ScS (P6₃/mmc, hexagonal) | rev-vdW-DF2 | atomic volume 17.8 A^3/atom; vs experiment: ScS (Fm-3m): volume = 17.23 Å³/atom (diffraction)
Si₂H₂Cl₄ (P2₁/c, monoclinic), P = 4 GPa | r2SCAN+rVV10 | atomic volume 18.1 A^3/atom
Pt₄GeS₄Se (R3m, rhombohedral) | PET-OMat-S (machine-learned potential) | atomic volume 17.1 A^3/atom
Cu4Co3IrTe8 (R-3m) | r²SCAN | atomic volume 24.4 A^3/atom
FeNiAs (P-62m) | LDA | atomic volume 11.6 A^3/atom
PdGeS₂Te (C2/m, monoclinic) | r2SCAN+rVV10 | atomic volume 24.2 A^3/atom
PtSn₂S₃Se₃ (P3m1, trigonal) | r2SCAN+D3(BJ) | atomic volume 23.0 A^3/atom
Se3S (P1) | r2SCAN+D3(BJ) | atomic volume 28.3 A^3/atom
In₄PAsSb₂ (Fmm2, orthorhombic) | r²SCAN | atomic volume 31.0 A^3/atom
K2CaPbI6 (Fm-3m) | SCAN | atomic volume 48.2 A^3/atom
Hg₃BeSe₃Te (Amm2, orthorhombic) | MACE-MPA-0+D3(BJ) (machine-learned potential) | atomic volume 27.1 A^3/atom
Zn₂HgCdTe₄ (Pm, monoclinic) | Stillinger-Weber (force field) | atomic volume 31.0 A^3/atom
BiSe₂ (C2/m, monoclinic), under biaxial strain of -0.75% in the (001) plane | PET-MAD-S 1.6+D3(BJ) (machine-learned potential) | atomic volume 27.5 A^3/atom
In₅BP₃Sb₃ (P3m1, trigonal) | SevenNet-0 (machine-learned potential) | atomic volume 28.2 A^3/atom
Sn₃Nb₂SSe₉ (P3m1, trigonal), under biaxial strain of +3% in the (0001) plane | r2SCAN+rVV10 | atomic volume 25.2 A^3/atom
AgPd₂Ge (P4/mmm, tetragonal) | PBEsol | atomic volume 15.1 A^3/atom
Ga₂SnGeP₄ (Fmm2, orthorhombic) | PBEsol | atomic volume 20.8 A^3/atom
PtCoMnV (Pmmm, orthorhombic) | BLYP (remark: doubtful) | atomic volume 13.7 A^3/atom
InScGe2O7 (C2/m) | BEEF-vdW | atomic volume 13.2 A^3/atom
Nb3Au (Pm-3n), -1.2% biaxial strain in the (001) plane | SevenNet-l3i5 (machine-learned potential) | atomic volume 18.0 A^3/atom; vs experiment: unstrained Nb3Au (Pm-3n): volume = 17.66 Å³/atom (diffraction)
NiRb₃H₆ (Fm3̄m, cubic) | N12 | atomic volume 16.1 A^3/atom
HgAg₂SiS₃Se (Cm, monoclinic) | r²SCAN | atomic volume 23.1 A^3/atom
Ta₂Se₃ (P2₁/m, monoclinic), under biaxial strain of +1.5% in the (100) plane | PET-OMAD-S (machine-learned potential) | atomic volume 19.7 A^3/atom
TaSbRh6 (P4/mmm) | PBEsol | atomic volume 14.6 A^3/atom
CS₂ (P4₂/mnm, tetragonal) | LDA | atomic volume 23.0 A^3/atom
AlW₃Nb₃Ti (R3, rhombohedral) | r²SCAN | atomic volume 16.6 A^3/atom
B₂Cl₃I₃ (P6̄, hexagonal), P = 0.5 GPa | r2SCAN+D3(BJ) | atomic volume 32.7 A^3/atom
Pt₃Sn₂S₄Se₆ (P3m1, trigonal) | rev-vdW-DF2 | atomic volume 21.7 A^3/atom
Ta₂S₅ (Cmmm, orthorhombic) | SevenNet-l3i5 (machine-learned potential) | atomic volume 25.1 A^3/atom
CaSrBa₂Li₄P₄ (C2/m, monoclinic), +1.5% axial strain in the [100] direction | PBEsol | atomic volume 22.6 A^3/atom
Al₃Se₂S (Immm, orthorhombic) | r²SCAN | atomic volume 19.2 A^3/atom
WC-type VC | WC | atomic volume 9.1 A^3/atom; vs experiment: VC (Fm-3m): volume = 9.14 Å³/atom (diffraction)